Simulation summary

Ruddlesden-Popper barium orthostannate (I4/mmm), (001) surface, film thickness 6.6 Å | HSE06@PBE | calculated electronic band gap: 3.74 eV
HfO2 (P42/nmc), (100) surface, 5.3 Å film | HSE06@PBE | calculated electronic band gap: 4.25 eV [measured: bulk HfO2 (phase not stated): band gap 5.6 eV]
NbPS (Immm), (001) surface, film thickness 6.0 Å | r2SCAN+rVV10 | calculated electronic band gap: 0.00 eV [measured: bulk NbPS (Immm): band gap 0 eV (a metal, no gap)]
sodium chloride, (001) surface, film thickness 14.0 Å | DFT (PBE) | calculated electronic band gap: 5.00 eV [measured: bulk NaCl (Fm-3m): band gap 9.1 eV]
rutile (titanium dioxide) | PBE0+D3(BJ)-ATM | calculated electronic band gap: 4.14 eV [measured: band gap 3.0 eV (rutile, bulk)]
ordered Sr₀.₅Ca₀.₅F₂ (P4/mmm) | HSE03 | calculated electronic band gap: 8.83 eV
reidite (ZrSiO4) (I41/a), (001) surface, 10.6 Å film | HSE06@PBE | calculated electronic band gap: 6.12 eV [measured: bulk ZrSiO4 (phase not stated): band gap 6.5 eV (approximate)]
O1-nickel dioxide | rev-vdW-DF2 | calculated electronic band gap: 0.72 eV
ordered Sn₀.₅Ge₀.₅S₀.₅Se₀.₅ (Pmc2₁), (110) surface, film thickness 11.7 Å | DFT (PBEsol) | calculated electronic band gap: 0.80 eV
Ni2H (R-3m) | DFT (PBE) | calculated electronic band gap: 0.00 eV
Si₂GeN₄ (Imma) | HSE06@PBE | calculated electronic band gap: 3.04 eV
lanthanum yttrium oxide (P3̄m1), (112̄0) surface, film thickness 3.8 Å | r2SCAN+D3(BJ)-ATM | calculated electronic band gap: 3.28 eV
orthorhombic platinum silicide, (001) surface, film thickness 14.8 Å | r2SCAN meta-GGA | calculated electronic band gap: 0.00 eV [measured: bulk PtSi (B31, Pnma): band gap 0 eV (a metal, no gap)]
rutile-type zirconia, (100) surface, film thickness 4.9 Å | HSE06@PBE | calculated electronic band gap: 6.03 eV [measured: ZrO2 (phase not stated): band gap 5.8 eV (gate oxide)]
B2CS (R3m), (11-20) surface, 8.7 Å film | HSE06@PBE | calculated electronic band gap: 1.45 eV
pyrite-type zinc diselenide, (110) surface, film thickness 8.8 Å | DFT (PBEsol) | calculated electronic band gap: 0.88 eV
sodium selenate (Fddd) | PBE0 | calculated electronic band gap: 6.39 eV
aluminum, (001) surface, film thickness 4.0 Å | r2SCAN+D3(BJ) | calculated electronic band gap: 0.00 eV [measured: bulk Al (Fm-3m): band gap 0 eV (a metal, no gap)]
GeSc2S4 (I-4m2) | HSE06 hybrid DFT | calculated electronic band gap: 0.73 eV
tungsten trisulfide (P4/ncc), 2D sheet, 2-layer stack | HSE06@PBE | calculated electronic band gap: 1.58 eV
ordered Ga₀.₅Al₀.₅As (Pmc2₁), (010) surface, film thickness 20.8 Å | MS2 | calculated electronic band gap: 1.47 eV
calcium zirconate (I4/mcm) | DFT (PBEsol) | calculated electronic band gap: 3.72 eV
In₂GaTe₂Se (P3m1) | revPBE | calculated electronic band gap: 0.00 eV
rocksalt silver iodide | WC | calculated electronic band gap: 0.36 eV [measured: AgI (P63mc): band gap 2.8 eV]